crystal & symmetry & case & experiment & theory & remark & result \\
\hline
Ta-Co-Au compound Ta$_2$Co$_3$Au$_2$ & R$\bar{3}$m, #166 & - & - & HISS & - & calculated bandgap 0.00 eV \\
La-Cu-Ga-Sn compound La$_2$Cu$_4$Ga$_3$Sn & P$\bar{4}$m2, #115 & neutral Cu-on-Ga antisite (5-fold site), supercell size: 30 atoms & - & DFT (r2SCAN) & - & average DOS within approximately ±0.4 eV of the Fermi level 0.509 states/eV per atom \\
Ni-Pt-Al compound NiPt$_7$Al$_4$ & Pm, #6 & - & - & vdW-DF2 & - & calculated bandgap 0.00 eV \\
Sr$_2$YSbO$_6$ & R$\bar{3}$, #148 & (11$\bar{2}$0) slab, 11.7 Å thick film & - & hybrid DFT (HSE06) & - & calculated bandgap 4.09 eV \\
LaY2Cu & P4/mmm & - & - & DFT (r2SCAN) & - & calculated bandgap 0.00 eV \\
Sr-Sc-Zn compound SrSc$_4$Zn$_5$ & - & (110) slab, slab thickness of about 7 Å, surface indexed in the ordered cell & - & DFT (PBEsol) & - & electron work function 3.59 eV \\
calcium lanthanum silver selenide (CaLaAgSe$_3$) & P2$_1$/m, #11 & Te on the Se site (next to 1 Ag), 1 of 12 replaced & - & hybrid DFT (HSE06) & - & calculated largest energy gap near the Fermi level 1.692 eV; calculated energy gap between occupied and unoccupied states 1.692 eV \\
niobium gallium carbide MAX phase & P6$_3$/mmc, #194 & O on the C site, 1 of 8 replaced & - & DFT (PBEsol) & - & average DOS within approximately ±0.4 eV of the Fermi level 0.434 states/eV per atom \\
Ag5InSn2 & I4/mmm & Si substituting for In, 1 in 4 & - & DFT (r2SCAN) & - & average DOS within approximately ±0.4 eV of the Fermi level 0.301 states/eV per atom \\
Ti-Nb-Mn compound TiNb$_2$Mn$_3$ & P4/mmm, #123 & (1 1 0) slab, 6.4 Å thick film & - & DFT (PBEsol) & - & average DOS within approximately ±0.2 eV of the Fermi level 1.042 states/eV per atom; DOS spin polarization near E$_F$ -39.76 %; largest local magnetic moment (spin contribution) 1.819 μ_B \\
SrCF & C2/m, #12 & (0 1 0) slab, 10.2 Å thick film & - & DFT (r2SCAN) & - & surface energy per unit area 0.71 J/m2 \\
In5Ga2Sn4 & C2/m & neutral Sn vacancy (8-fold site), 33-atom cell & - & DFT (r2SCAN) & - & avg. 1NN radial relaxation around the defect (+ outward, − inward) -0.381 Å; largest host-atom relaxation distance 1.426 Å \\
V-Co compound V$_{10}$Co & C2/m, #12 & (1 0 0) slab, 10.4 Å thick film & - & hybrid DFT (HSE06) & - & electron work function 3.57 eV \\
niobium carbide (Nb$_3$C$_2$) & R$\bar{3}$c, #167 & - & - & DFT (PBEsol) & - & lowest zone-center optical phonon frequency (negative if imaginary) 159.2 cm⁻¹ \\
V-Au compound VAu & P2$_1$/m, #11 & (0 1 0) slab, 8.2 Å thick film & - & r²SCAN+SOC & - & surface energy per unit area 1.43 J/m2 \\
LaAu2Ag2 & I4/mmm & - & - & optB88-vdW & - & average DOS within approximately ±0.2 eV of the Fermi level 0.422 states/eV per atom \\
GaAl$_5$As$_2$Sb$_4$ & P3m1, #156 & neutral As-on-Sb antisite (site 4 of 4), 48-atom supercell, referenced to the pure elements & - & DFT (r2SCAN) & - & energy of formation -0.67 eV \\
Fe-Ir compound Fe$_5$Ir & P4/mmm, #123 & (1 0 1) slab, 8.0 Å thick film & - & DFT (PBEsol) & - & net magnetization 2.17 μB per atom \\
BeGeN$_2$ & - & (110) slab, ≈7-Å-thick layer with the outermost Be substituted by Ca, indices in the ordered crystal's lattice basis & - & hybrid DFT (HSE06) & - & calculated bandgap 1.99 eV \\
beta-zinc molybdenum oxide & - & Sn on the Zn site, 1 of 4 replaced & undoped ZnMoO4 (wolframite, P2/c): band gap 3.22 eV & hybrid DFT (HSE06) & - & calculated largest energy gap near the Fermi level 3.118 eV; calculated energy gap between occupied and unoccupied states 0.067 eV \\
Co-Pt-Cu-Al compound Co$_2$Pt$_4$CuAl & Cm, #8 & - & - & DFT (PBEsol) & - & heat of formation -0.22 eV per atom \\
NbW$_3$S$_7$Se & Cm, #8 & freestanding sheet, thickness 1 layer & - & r²SCAN+D3(BJ) & doubtful & electron work function 5.89 eV \\
hexagonal zinc telluride & P6$_3$mc, #186 & - & ZnTe (P63mc): band gap 2.3 eV (nanostructure, micro-photoluminescence of single nanowires at room temperature) & DFT-LDA & - & calculated largest energy gap near the Fermi level 1.368 eV; calculated energy gap between occupied and unoccupied states 1.368 eV \\
Y2Ni2Cu3 & C2/m & (100) surface, 4.4 Å film & - & hybrid DFT (HSE06) & - & average DOS within approximately ±0.2 eV of the Fermi level 0.333 states/eV per atom \\
Zr3PtN & Cmcm & (110) surface, 12.8 Å film & - & DFT (PBEsol) & - & average DOS within approximately ±0.2 eV of the Fermi level 0.672 states/eV per atom \\
hafnium zirconium aluminum carbide (HfZr$_3$Al$_2$C$_2$) & P3m1, #156 & neutral Al vacancy defect (next to 6 Al and 6 Zr), supercell size: 32 atoms & - & DFT (PBEsol) & - & average DOS within approximately ±0.4 eV of the Fermi level 0.454 states/eV per atom \\
Hg$_6$Te$_5$Se & Pm, #6 & - & - & DFT (PBEsol) & - & cell volume per atom 33.8 Å³ per atom \\
Nb-Mo-Co compound Nb$_6$Mo$_5$Co & Immm, #71 & (0 0 1) slab, 13.5 Å thick film & - & hybrid DFT (HSE06) & - & electron work function 4.66 eV \\
zirconium tantalum silicide (ZrTaSi) & I4/mmm, #139 & - & - & DFT-LDA & doubtful: it includes the strain energy of another functional's geometry & heat of formation -0.75 eV per atom \\
potassium barium cadmium telluride (K$_2$BaCd$_2$Te$_4$) & C2/m, #12 & (0 1 0) slab, 4.6 Å thick film & - & hybrid DFT (HSE06) & - & ionization potential (IP) 4.98 eV \\
Sn$_2$Ge$_2$S$_3$Se$_5$ & Pm, #6 & - & - & PBEsol+D3 & - & conduction-band effective mass 0.44 m0 \\
NbAu & Cmme & (100) surface, 7.2 Å film & - & HSEsol+SOC & - & average DOS within approximately ±0.2 eV of the Fermi level 0.518 states/eV per atom \\